With optB88-vdW, we obtain for cubic perovskite CaCrO3 (remark: not the ground state) a formation enthalpy of -2.69 eV per atom.
With HSE06+D3, we obtain for C6H4BClF3AsO2 (space group C2/c) a theoretical E_g (direct) of 3.843 eV and a direction-averaged hole mass m_h (harmonic mean) of 4.132 mₑ.
Calculations on HfSi (space group #216) with MS-PBEl yield a theoretical E_g (direct) of 0.301 eV.
With DFT-PBEsol, we obtain for MnZn2InN (space group P4/mmm) a mass density of 7.404 g/cm^3, an average nearest-neighbor distance ⟨d_NN⟩ of 2.215 Å, a lattice constant a of 4.218 Å and a ⟨d⟩ from the Zn site to its 2 NNs of 2.109 Å.
With DFT-PBEsol, we obtain for In4Al3PAs6 (space group #160) a formation enthalpy of -0.28 eV per atom.
Calculations on Y3PdIn5 (space group P-62m) (+1.5% uniaxial strain along [1-100]) with r²SCAN+SOC yield a density of states within about 0.2 eV of the Fermi energy of 0.296 states/eV per atom, an E(ε) − E(0) of 1.665 meV atom⁻¹ and a uniaxial stress σ (positive in tension) of 1.481 GPa.
With MACE-MPA-0 (machine-learned potential), we obtain for Z phase (NbCrN) (-0.5% uniaxial strain along [110]) a mean atomic volume of 11.3 Å^3/atom. In experiments on unstrained NbCrN (P4/nmm), the volume is 11.36 Å³/atom (diffraction).
Calculations on BaCaHf2O6 (space group #225) with DFT-PBEsol yield a formation enthalpy of -3.39 eV per atom.
Calculations on Bi4In4Se8TeS3 (space group #6) with r²SCAN+D3(BJ) yield a direction-averaged hole mass m_h (harmonic mean) of 0.385 mₑ.
With HSE06+D3(BJ), we obtain for C4H5N3O5 (space group #2) a theoretical electronic band gap of 3.84 eV.
With DD-RSH-CAM, we obtain for Li3CrO3H3 (space group R3) (on the lattice of Li3MoO3H3) a theoretical E_g (direct) of 4.330 eV.
With DFT (r2SCAN), we obtain for MgZn3Se2Te2 (space group #35) a mass density of 4.946 g/cm^3, an average nearest-neighbor distance ⟨d_NN⟩ of 2.541 Å, a lattice constant a of 8.424 Å, a b of 8.493 Å, a c-axis length of 5.947 Å and a ⟨d⟩ from the Zn site to its 4 NNs of 2.566 Å.